formula	symmetry	case	method	remark	result	experimental value
niobium gallium carbide MAX phase	P63/mmc	+0.5% uniaxial strain along [0001]	r²SCAN+SOC	-	density of states within about 0.2 eV of the Fermi energy 0.419 states/eV per atom; strain energy 0.192 meV per atom; uniaxial stress σ (positive in tension) 0.988 GPa	-
Sn4TeS7	P3m1	-	rVV10	without LO-TO splitting	top zone-centre optical mode 296 cm^-1	-
Fe2CoPd	Cmmm	+0.5% biaxial strain in the (001) plane	PET-OMat-S (machine-learned potential)	-	strain energy 0.453 meV per atom; mean biaxial stress (tension positive) 1.157 GPa	-
Au3Sn	Pmmn	-	DFT-PBEsol	-	atomic volume 19 Å^3/atom	-
Ca2CdO3	P-3m1	-	SevenNet-0+D3(BJ) (machine-learned potential)	-	formation energy per atom -2.5 eV per atom	-
FeTi2Ga2	P4/mbm	-	PBEsol+DMFT	-	highest long-lived on-site d-electron moment in the paramagnetic (PM) phase 0.899 μ_B; largest instantaneous d-shell magnetic moment 2.003 μ_B; quasiparticle mass enhancement 1.953	-
Y3Ge7	Cmmm	+1.2% biaxial strain in the (001) plane	DFT-r2SCAN	-	longest center-to-vertex distance in the Ge coordination polyhedron 3.110 Å; out-of-plane strain normal to (001) -0.978 %	-
SnReS2Se2	P-3m1	-	PET-OMat-S (machine-learned potential)	doubtful: it includes the strain energy of another functional's geometry	formation energy per atom -0.1 eV per atom	-
tantalum disilicide	Pnma	-	DFT-HSE06	doubtful: it includes the strain energy of another functional's geometry	formation energy per atom -0.4 eV per atom	TaSi2 (P6222): formation enthalpy -27.9 kcal/mol (298 K)
Hf3V2O10	R-3m	-	DFT-PBEsol	-	density of states within about 0.4 eV of the Fermi energy 0.305 states/eV per atom; electron spin polarization in an energy window around EF 99.94 %; maximum local spin moment 1.070 μ_B	-
Ta2Cu3	I4/mmm	-	RPA@PBEsol	doubtful: it includes the strain energy of another functional's geometry	formation energy per atom 0.1 eV per atom	-
RbInMo2O8	P-3m1	-	DFT-r2SCAN	-	formation energy per atom -2.2 eV per atom	-
Fe2P2O7	C2/m	-0.5% uniaxial strain along [010]	DFT-HSE06	-	length of lattice vector a 6.518 Å; unit-cell parameter b 7.942 Å; unit-cell edge length c 4.742 Å; ρ_calc 3.934 g/cm^3; average distance from each atom to its closest neighbor 1.613 Å; minimum first-shell distance around O 1.515 Å	-
dicobalt germanide	P-62m	-	DFT-PBEsol	-	atomic volume 11 Å^3/atom	-
Bi3Sb2Se	Immm	-	PET-OMAD-S (machine-learned potential)	without LO-TO splitting	top zone-centre optical mode 120 cm^-1	-
Mn3P	I-4	-0.8% uniaxial strain along [001]	SevenNet-l3i5 (machine-learned potential)	-	atomic volume 11 Å^3/atom	unstrained Mn3P (I-4): volume 12.13 Å³/atom (diffraction)